Calculated properties

With r²SCAN, we obtain for tetragonal Sr2TiTaO6 (I4/m, tetragonal) a formation energy of -3.34 eV/atom. Calculations on monoclinic sodium tetrachloropalladate (Na2PdCl4) (C2/m, monoclinic) (no spin) with r²SCAN yield a volume of 24.4 Å³/atom. When Na2PdCl4 (P4/ncc) is measured, the volume is 24.56 Å³/atom (diffraction). With self-consistent phonons (a learned potential corrected by r²SCAN, on DFT's structure as the potential relaxed it when warm), we obtain for tetragonal SrZnSbF (P4/nmm, tetragonal) an anharmonicity σ at 300 K by SCPH in a potential corrected to r2SCAN of 0.31. With HSE06+D3, we obtain for monoclinic LiPS2 (C2/c, monoclinic) an energy above competing phases of 70 meV/atom. With r²SCAN+rVV10, we obtain for rhombohedral MgHfGe2Te6 (R3, rhombohedral) a net magnetic moment of 0.00 μB/atom. With r²SCAN, we obtain for rhombohedral AuTi5N4 (R-3m, rhombohedral) a density of 7.41 g/cm³, an energy above competing phases of 30 meV/atom, a cohesive energy of 6.25 eV/atom and a states at Fermi level of 0.62 per eV per atom. Calculations on 4H-tin disulfide (P6_3mc, hexagonal) (temperature: 300) with Boltzmann equation in r²SCAN+rVV10 yield a mean lattice thermal conductivity at 300 K by the Boltzmann equation in r2SCAN of 10.60 W/(m K), a lattice thermal conductivity in its worst direction at 300 K by the Boltzmann equation in r2SCAN of 2.01 W/(m K), a ratio of the lattice thermal conductivity in r2SCAN with dispersion forces at 300 K in the best direction to that in the worst of 7.4, a mean width of the phonons, as a share of their frequency, in r2SCAN with dispersion forces at 300 K of 1.9 % and a share of the lattice thermal conductivity that is tunnelling between modes at 300 K by the Boltzmann equation in r2SCAN of 1 %. In the lab, SnS2 (P-3m1) shows a thermal conductivity of 3.45 W/(m K) (nanostructure, 16 nm, in the basal plane, 295 K, microfabricated thermoelectric measurement platform). With r²SCAN, we obtain for tetragonal MnRuAl2 (P4/mmm, tetragonal) a volume of 13.7 Å³/atom. Calculations on monoclinic YBi2O3Cl3 (P2_1/m, monoclinic) with r²SCAN, of the electrons alone, at long wavelengths yield a birefringence of 0.208 and a refractive index of 2.194. Calculations on hexagonal LaB3N4 (P-6m2, hexagonal) with HSE yield a calculated band gap of 2.70 eV. With r²SCAN, averaged at 300 K, we obtain for triclinic SnGe2O5 (P-1, triclinic) a mean hole mass of 1.96 mₑ. With HSE, we obtain for 1T-germanium diiodide a calculated band gap of 2.59 eV. Measurements on it find a band gap of 2.59 eV (optical measurement). With GGA-PBEsol, we obtain for LiNiAl5 (P4/mmm) a net magnetic moment of 0.00 μB/atom. Calculations on rhombohedral RhAgH2 (R-3m, rhombohedral) with r²SCAN yield a resistivity at 300 K of a square wire 8 nm wide in r2SCAN of 16.9 μΩ cm. With r²SCAN+rVV10, we obtain for hexagonal NaAlGeO4 (P6_3, hexagonal) a lowest optical vibration at Γ of -56 cm⁻¹ and a highest vibration at Γ, with the longitudinal shift of 1024 cm⁻¹. Calculations on monoclinic LiCaFeAs2 (P2_1/c, monoclinic) with HSE yield a calculated band gap of 1.23 eV. With r²SCAN+rVV10, we obtain for orthorhombic Cs2ZrSe3 (Cmcm, orthorhombic) a net magnetic moment of 0.00 μB/atom. With r²SCAN+rVV10, we obtain for orthorhombic Rb2MgGeCl6 (Amm2, orthorhombic) a density of 2.99 g/cm³ and a cohesive energy of 3.44 eV/atom. Calculations on tetragonal NbGeSb (P4/nmm, tetragonal) with GGA-PBEsol yield a resistivity at 300 K of a square wire 8 nm wide of 81.8 μΩ cm. Calculations on half-Heusler TaRuSb with r²SCAN yield a density of 11.51 g/cm³, an energy above competing phases of -134 meV/atom and a cohesive energy of 6.06 eV/atom. With HSE, we obtain for hexagonal rubidium hydride (RbH) (P6_3/mmc, hexagonal) a formation energy of -0.17 eV/atom. Experiment gives RbH (Fm-3m) a formation enthalpy of -54.34 kJ/mol. Calculations on monoclinic CsHg2ScCl6 (C2/m, monoclinic) with r²SCAN+rVV10 yield a volume of 26.9 Å³/atom. Calculations on orthorhombic Ca2TiO4 (Pmc2_1, orthorhombic) with r²SCAN yield a density of 3.66 g/cm³, an energy above competing phases of 43 meV/atom and a cohesive energy of 6.23 eV/atom. With r²SCAN+rVV10, we obtain for rhombohedral InSnCl3 (R3c, rhombohedral) a net magnetic moment of 0.00 μB/atom.